With PBEsol, we obtain for neutral Li_i in Al4N3P [P3m1, trigonal] (32-atom cell) an electronic density of states near the Fermi level (within about 0.4 eV) of 0.119 states/eV per atom.
Calculations on ZrPdNi2Si4 [Pm, monoclinic] with PBEsol yield an average distance d_avg from Pd to the 9 nearest atoms of 2.614 Å.
With PBE, we obtain for the (100) surface of MnP-type NiSi [Pnma] (5.1 Å film) a work function Φ of 4.9 eV. As measured, NiSi (Pnma) has a work function of 4.82 eV.
With r²SCAN+D3(BJ), we obtain for Ge9Sn [Cm, monoclinic] a computed band gap of 0.0 eV. Experimentally, Ge0.9Sn0.1 (alloy, Fd-3m) has a smallest direct gap of 0.53 eV (film, 59 nm, 82 K, photovoltage spectroscopy).